{"formula": "Mg4Se3Te", "sg": "Cm", "case": "(010) surface, 6.5 Å film", "xc": "DFT-LDA", "calculated smallest valence-to-conduction band gap at the same k-point [eV]": 2.683}
{"formula": "trigonal GaAlNP(11-20)", "sg": "#156", "case": "7.0 Å thick film", "xc": "hybrid DFT (HSE06)", "calculated smallest valence-to-conduction band gap at the same k-point [eV]": 2.029}
{"formula": "orthorhombic bismuth triselenide(100)", "sg": "#62", "case": "11.7 Å thick film", "experiment": "bulk Bi2Se3 (R-3m): band gap = 0.3 eV (298 K)", "xc": "DFT (PBE)", "calculated smallest valence-to-conduction band gap at the same k-point [eV]": 1.021}
{"formula": "YAl2N3", "sg": "Cmc21", "case": "(110) surface, 10.0 Å film", "xc": "HSE06@PBE", "calculated smallest valence-to-conduction band gap at the same k-point [eV]": 3.080}
{"formula": "monoclinic NaAgH2F4(010)", "sg": "#12", "case": "7.0 Å thick film", "xc": "DFT (PBEsol)", "calculated smallest valence-to-conduction band gap at the same k-point [eV]": 2.766}
{"formula": "Ga3Al2P2As3", "sg": "R3m", "case": "(11-20) surface, 6.0 Å film", "xc": "DFT (PBE)", "calculated smallest valence-to-conduction band gap at the same k-point [eV]": 0.500}
{"formula": "4H-zinc(II) sulfide(11-20)", "case": "9.5 Å thick film", "experiment": "bulk ZnS (4H, P63mc): band gap = 3.85 eV", "xc": "HSE06@PBE", "calculated smallest valence-to-conduction band gap at the same k-point [eV]": 3.784}
{"formula": "rhombohedral In2NP(11-20)", "sg": "#160", "case": "3.8 Å thick film", "xc": "DFT (PBEsol)", "calculated smallest valence-to-conduction band gap at the same k-point [eV]": 1.676}
{"formula": "WZ gallium(III) arsenide", "experiment": "GaAs (cubic, F-43m): band gap = 1.4 eV (298 K)", "xc": "HSE06@PBE", "calculated smallest valence-to-conduction band gap at the same k-point [eV]": 1.119}
{"formula": "trigonal SnSi2CGe2", "sg": "#156", "xc": "hybrid DFT (HSE06)", "calculated smallest valence-to-conduction band gap at the same k-point [eV]": 0.157}
{"formula": "CdHgS2", "sg": "P3m1", "case": "(11-20) surface, 8.4 Å film", "xc": "DFT (r2SCAN)", "calculated smallest valence-to-conduction band gap at the same k-point [eV]": 1.639}
{"formula": "monoclinic ordered Cd0.5Zn0.5Cl2", "sg": "#12", "xc": "DFT (PBEsol)", "calculated smallest valence-to-conduction band gap at the same k-point [eV]": 3.699}
{"formula": "tetragonal SrCaPCl(110)", "sg": "#123", "case": "6.1 Å thick film", "xc": "hybrid DFT (HSE06)", "calculated smallest valence-to-conduction band gap at the same k-point [eV]": 2.024}
{"formula": "zinc-blende TiC", "sg": "F-43m", "xc": "hybrid DFT (HSE06)", "calculated smallest valence-to-conduction band gap at the same k-point [eV]": 1.135}
{"formula": "4H-germanium(0001)", "case": "H-capped slab of thickness 6.6 Å", "xc": "r2SCAN+D3(BJ)", "calculated smallest valence-to-conduction band gap at the same k-point [eV]": 1.017}
{"formula": "MgZnO2", "sg": "Ama2", "case": "(100) surface, 8.2 Å film", "experiment": "MgZnO2 (alloy, P63mc): band gap = 4.5 eV (film)", "xc": "DFT (PBE)", "calculated smallest valence-to-conduction band gap at the same k-point [eV]": 1.869}